First-principles data

## HfMoN2 in P-6m2
PET-OMAD-S (machine-learned potential) results
arithmetic mean of the Voigt and Reuss shear moduli: 170.9 GPa
E_VRH: 428.2 GPa
elastic constant C11: 515.5 GPa
elastic constant C12: 149.9 GPa
elastic constant C13: 170.8 GPa
elastic constant C33: 592.3 GPa

## PtPdSi2 in P21/m
PBE results
a-axis lattice constant: 5.641 Å
b-axis lattice constant: 3.562 Å
c-axis lattice parameter: 6.062 Å
mass density: 9.754 g cm⁻³
mean nearest-neighbor separation: 2.448 Å
lattice angle β of the conventional cell: 90.13 deg

## VOCl in Pmmn, Co on the vanadium site, doped with 25% cobalt
vdW-DF-C09 results
electronic DOS in a window of about ±0.4 eV centered on the Fermi energy: 0.706 states/eV per atom
spin polarization near the Fermi level: 43.37 %
net spin magnetic moment per cell: 7.441 μ_B
maximum spin magnetic moment on a single atom: 2.291 μ_B

## Sn2S3Te in P3m1, I substituting for Te, 1 in 4
PBE+D3(BJ) results
a-axis lattice constant: 3.765 Å
c-axis lattice parameter: 12.16 Å
mean dopant–neighbour distance over the 3 closest atoms: 3.119 Å
atomic volume change ΔΩ/Ω0: 1.456 %

## strontium manganese phosphide SrMn2P2 in P-3m1, (11-20) surface plane, 5.7 Å thick film
PBEsol results
workfunction: 3.17 eV

## barium oxide BaO2 in Immm, neutral vacant Ba site, biaxially strained by -1.6% in the (100) plane, supercell of 24 atoms, oxygen-rich
PBEsol results
formation energy E_f: 0.55 eV

## GeC, two-dimensional structure
PBEsol results
a-axis lattice constant: 3.235 Å
mean nearest-neighbor separation: 1.868 Å
vertical distance between the top and bottom atoms: 0.000 Å
average distance from Ge to its 3 nearest neighbors: 1.868 Å

## indium gallium aluminum arsenide InGa3AlAs5 in Cm
PET-OMAD-S (machine-learned potential) results
bulk modulus B: 61 GPa

## hexagonal NbB2, (11-20) surface plane, 6.2 Å thick film
LDA results
workfunction: 5.09 eV
lab value: NbB2 (P6/mmm): work function = 3.65 eV (probably effective work function, thermionic emission)

## iridium oxide IrO2, (100)-oriented film, around 11 Å in thickness
PBEsol results
a-axis lattice constant: 3.156 Å
b-axis lattice constant: 4.479 Å
mean nearest-neighbor separation: 1.956 Å
vertical distance between the top and bottom atoms: 10.94 Å

## Ti2Al5 in R-3m
PBEsol results
electronic DOS in a window of about ±0.4 eV centered on the Fermi energy: 0.653 states/eV per atom

## SiSe2 in C2/c, As on the Se site, sublattice concentration 1/24
HSE06@PBE results
remark: doubtful
calculated largest gap near EF: 1.227 eV
lab value: undoped SiSe2 (phase not stated): band gap = 2.4 eV

## cadmium iodide CdI2 in R3m
PBE+D3(BJ) results
atomic volume: 35.5 Å³/atom
lab value: volume = 35.47 Å³/atom (diffraction)

## BiSbSeTe2 in R3m, two-dimensional structure, 2L
revPBE+D3(BJ) results
remark: doubtful
electron affinity: 4.49 eV

## ordered W0.5Mo0.5Se2 in Pmma, two-dimensional structure, layer number N = 1
optB88-vdW results
cleavage energy: 0.41 J m-2

## YPtBi in F-43m, Co substituting for Pt, 1 in 8
PBE results
calculated E_gap (HOMO-LUMO): 0.000 eV

## yttrium nickel germanide Y2Ni2Ge in Immm, (100) surface plane, 8.2 Å thick film
r²SCAN results
electronic DOS in a window of about ±0.2 eV centered on the Fermi energy: 0.680 states/eV per atom

## In4GaSb4As in Imm2
PBEsol0 results
remark: doubtful: it includes the strain energy of another functional's geometry
In4GaAs5–In4GaSb5 mixing energy (Imm2 endmembers as reference): 22.85 meV per atom

## Sr7Mg intermetallic in P-6m2
PBE results
atomic volume: 50.4 Å³/atom

## LaIn2N3 in P-3m1, neutral N interstitial, 24-atom cell
PBE results
remark: doubtful: the moment doesn't fit the electron count, so bands are partly filled on this k-mesh
calculated E_gap (HOMO-LUMO): 0.000 eV

## ordered CdS0.5Se0.5 in P-4m2, neutral S-on-Se antisite defect, 32-atom host supercell, chemical potentials taken from the elemental phases
LDA results
remark: doubtful: it includes the strain energy of another functional's geometry
formation energy E_f: -0.39 eV

## L10 CoPt in P4/mmm
PBE results
net magnetic moment μ: 1.12 Bohr magnetons per atom
lab value: net moment = 1.2 μB/atom

## Sb2Se3 in Pnma, two-dimensional structure, 4L
PET-OMat-S+D3(BJ) (machine-learned potential) results
cleavage energy: 0.53 J m-2

## C54 TiSi2, (001) surface plane, 6.4 Å thick film
PBE results
workfunction: 3.79 eV
lab value: TiSi2 (Fddd): work function = 4 eV

## C15 Ni2Sc, Ta on the Sc site, sublattice concentration 1/8
optB88-vdW results
electronic DOS in a window of about ±0.4 eV centered on the Fermi energy: 0.858 states/eV per atom

## cesium potassium palladium chloride Cs3KPd2Cl8 in Fmmm
PBEsol results
Cs2PdCl4–K2PdCl4 mixing energy (P4/mmm endmembers as reference): 5.024 meV per atom

## Ge in P43212, (001) surface, 8.8 Å film, hydrogen-capped
PBE results
valence band maximum below the vacuum level: 5.11 eV

## LiAgBi2I8 in C2/m
PET-MAD-S 1.6+D3(BJ) (machine-learned potential) results
remark: doubtful: the cell and its end members may not have kept one structure
AgBiI4–LiBiI4 mixing energy (Imma endmembers as reference): -1.977 meV per atom

## AgCu intermetallic in P4/nmm, (110) surface plane, 5.9 Å thick film
r²SCAN results
remark: doubtful: the k-mesh, or the interpolation on it, may be too coarse
electronic DOS in a window of about ±0.2 eV centered on the Fermi energy: 0.393 states/eV per atom

## GaP in R-3m, neutral Ga-on-P antisite, under +0.75% of biaxial strain in the (0001) plane, 28-atom cell
PBEsol results
mean outward relaxation of the nearest neighbours around the defect: 0.076 Å
largest host-atom relaxation distance: 0.087 Å

## hafnium zirconium nitride HfZr2N3 in Immm, (001) surface plane, 4.8 Å thick film
optB86b-vdW results
electronic DOS in a window of about ±0.2 eV centered on the Fermi energy: 0.635 states/eV per atom

## tetradymite-type Sb2SeTe2, two-dimensional structure, 2L
PBE+D3(BJ) results
valence band maximum below the vacuum level: 4.71 eV